CoNi3 [I4/mmm] by LDA => electronic density of states near the Fermi level (within about 0.2 eV) 1.308 states/eV per atom, mean Fermi velocity ⟨v_F⟩ 2.506 10⁵ m/s, near-E_F spin polarization -73.35 %, maximum site-projected spin moment 1.621 μB [expt.: CoNi3 (alloy, Fm-3m): ordered moment = 1.9 μB (for Co, neutron diffuse scattering)]
Mo1 Te4 Ti1 [P-6m2, hexagonal], applied [11-20]–[0001] shear of +1.5% by rev-vdW-DF2 => electronic density of states near the Fermi level (within about 0.2 eV) 0.324 states/eV per atom
ordered HfS0.5Se0.5Te [P3m1, trigonal], P3m1 chemical order, 30% hetero-pairs by PBE+D3(BJ) => calculated energy gap 0.00 eV
TiWRu2 [P4/mmm], -1.5% biaxial strain in the (001) plane by PET-OMAD-S (machine-learned potential) => strain energy E_s 6.608 meV atom⁻¹, average in-plane stress (tensile positive) -5.003 GPa
Ca2MnB2O6 [P21/c] by r2SCAN => net spin moment 0.00 Bohr magnetons per atom
ordered Ge0.25Si0.75 [P-4m2, tetragonal], +2% biaxial strain parallel to (100) by PBEsol (remark: without LO-TO splitting) => highest optical phonon frequency at Γ 476 1/cm [expt.: Ge0.25Si0.75 (diamond-type random alloy, Fd-3m): highest zone-centre phonon = 502 cm⁻¹ (film, 300 K, Raman scattering)]
NiCl2, sheet by PW91+U => electron affinity 4.57 eV
TiSn3S4Se4 [Cm], -3% uniaxial strain along [100] by PBEsol => volume 23.7 Å³/atom